DFT results

Ga1 Li1 S2 [P3m1] was studied in DD-RSH-CAM with spin-orbit coupling, where its computed band gap equals 2.61 eV. In experiments on Ga1 Li1 S2 (Pna21), the band gap is 4.15 eV.

Within r2SCAN+U, CrTi17O36 [Cm] is found to have a computed band gap of 1.26 eV.

Within DFT (LDA), Ge1 Pb2 Y1 [Cmcm] is found to have a computed band gap of 0.00 eV.

Within DFT-HSE06, Al1 Cl5 Cs2 Cu1 F1 [P-1] is found to have a computed band gap of 4.82 eV.

Na2Ir(OH)6 [P-1] was studied in DFT-HSE06, where its computed band gap equals 2.19 eV.

Al4 F25 H7 Li20 [R3] was studied in DFT-HSE06, where its computed band gap equals 6.84 eV.

Ga1 In3 N4 [Pmn2_1] was studied in r2SCAN+rVV10, where its computed band gap equals 0.43 eV.

Be27PoS26 [F-43m] was studied in DFT-HSE06, where its computed band gap equals 3.31 eV.

Cs4In3AlTe8 [Cc] was studied in r2SCAN+rVV10, where its computed band gap equals 1.88 eV.

CdBe4Te5 [I-4] was studied in DD-RSH-CAM with spin-orbit coupling, where its computed band gap equals 2.78 eV.

Within DD-r2SCANH with spin-orbit coupling, B1 F4 Ga1 [P2_13] is found to have a computed band gap of 8.56 eV.

Mo2Te3Se [Pm] was studied in DFT-HSE06, where its computed band gap equals 0.00 eV.

Within DFT-HSE06, Ac1 Al21 Na2 Ni1 O35 [P-1] is found to have a computed band gap of 5.09 eV.

HfMo2O8 [P4/nnc] was studied in DFT-HSE06, where its computed band gap equals 4.53 eV.

Within DD-r2SCANH with spin-orbit coupling, Ba2ZrNbO6 [P-3] is found to have a computed band gap of 2.05 eV.

Within DFT-HSE06, Ge3Ir2Te3 [R-3] is found to have a computed band gap of 0.89 eV.

Within HSE06+D3, Ga2 Se1 Te1 [P6_3mc] is found to have a computed band gap of 1.05 eV. As measured, GaTe0.5Se0.5 (alloy, monoclinic, C2/m) has a band gap of 1.8 eV (nanostructure, photoluminescence).

Cu1 Ge1 Li1 S4 Zn1 [I-4] was studied in DFT-HSE06, where its computed band gap equals 2.69 eV.

In1 Zn1 Zr1 [P6_3/mmc] was studied in DFT-r2SCAN, where its computed band gap equals 0.00 eV.

Hf2TaO2N3 [Cmcm] was studied in DFT-HSE06, where its computed band gap equals 3.02 eV.

Within DFT-HSE06, KTP-type KSnO(AsO4) is found to have a computed band gap of 4.27 eV.

Mg2 O8 Pt1 Sn2 [C2/m] was studied in DFT-HSE06, where its computed band gap equals 4.04 eV.

Within DFT-HSE06, Al3 Ba2 Cs1 La4 O22 Ta2 Ti2 [P2_1/c] is found to have a computed band gap of 3.64 eV.

Within DFT-HSE06, Ca1 Mg4 O5 [I4/m] is found to have a computed band gap of 5.99 eV.

Within DFT-r2SCAN, Cu1 Li1 O6 P2 [C2/c] is found to have a computed band gap of 2.32 eV.

Within an optimally tuned hybrid with spin-orbit coupling, Cd1 Mg2 O3 [P-3m1] is found to have a computed band gap of 4.81 eV.

Within DFT-HSE06, Bi1 La3 O6 [Ia-3] is found to have a computed band gap of 3.51 eV.

Within G0W0 with spin-orbit coupling, S2 Sn1 [I-42d] is found to have a computed band gap of 3.17 eV. In experiments on S2 Sn1 (CdI2 type, P-3m1), the band gap is 2.22 eV (single crystal, 300 K, indirect, allowed transitions, optical absorption).

Within DFT-HSE06, Ga2 Ge3 Mg1 Ni8 Zn10 [Cm] is found to have a computed band gap of 0.00 eV.

Within DFT-HSE06, Ca1 Cd1 O2 [I4_1/amd] is found to have a computed band gap of 2.53 eV. Experimentally, Cd0.5Ca0.5O (alloy, Fm-3m) has an optical gap of 2.83 eV.

Within r2SCAN+rVV10, 3R-NbS2 is found to have a computed band gap of 0.20 eV. As measured, NbS2 (phase not stated) has a band gap of 0 eV (a metal, no gap).

Within r2SCAN+rVV10, Ga2Te3 [P42/n] is found to have a computed band gap of 0.95 eV. As measured, Ga2Te3 (sphalerite type, F-43m) has a band gap of 1.1 eV.